Computed values

| Crystal | Space group | Case | Method | Remark | Result | experiment |
|---|---|---|---|---|---|---|
| ordered Cd0.5Zn0.5Se | P3m1 | - | LDA | - | volume per atom 24.2 Å³/atom | - |
| rock-salt vanadium carbide | - | - | rev-vdW-DF2 | - | volume per atom 8.9 Å³/atom | volume 9.14 Å³/atom (diffraction) |
| Ti2MnFe | P4/mmm | +0.75% biaxial strain in the (001) plane | CHGNet 0.3.0 (machine-learned potential) | without LO-TO splitting | highest phonon wavenumber at q = 0 (without LO–TO splitting) 273 1/cm | - |
| TaMoSe3Te | P3m1 | - | rVV10 | - | a-axis length 3.488 angstrom; unit cell dimension c 13.29 angstrom; ρ 7.604 g cm⁻³; average nearest-neighbor distance ⟨dNN⟩ 2.637 angstrom | - |
| GeSi3C3Sn | P3m1 | at 9 GPa | GFN1-xTB (tight binding) | - | average DOS within approximately ±0.2 eV of the Fermi level 0.127 states/eV per atom | - |
| Sr2TiSnO6 | P4/mmm | on the lattice of Ba2TiSnO6 | LAK | doubtful | directionally averaged hole effective mass (harmonic mean) 1.165 m_e | - |
| lanthanum scandate | I4/mcm | - | PW91 | - | electron band mass 0.84 m_e | - |
| manganese selenide | R-3m | -1% biaxial strain in the (0001) plane | PBE | - | εzz (z normal to the (0001) plane) 0.913 % | - |
| ordered Zr0.5Ti0.5SeTe | P2/m | -1.6% biaxial strain in the (001) plane | PBE+D3(BJ) | - | volume per atom 24.0 Å³/atom | - |
| ordered Sn0.5Si0.5Ge4C | Cm | -0.8% biaxial strain in the (010) plane | PBEsol | - | a-axis length 19.73 angstrom; b lattice parameter 3.814 angstrom; unit cell dimension c 6.527 angstrom; ρ 5.386 g cm⁻³; average nearest-neighbor distance ⟨dNN⟩ 2.200 angstrom; min. Si–1NN distance 1.883 angstrom | - |
| ZnIn2HfO6 | P-6m2 | - | PBE | - | ΔEf -1.91 eV atom⁻¹ | - |
| AlGaO3 | Pnma | - | r2SCAN+rVV10 | - | electron band mass 0.31 m_e | - |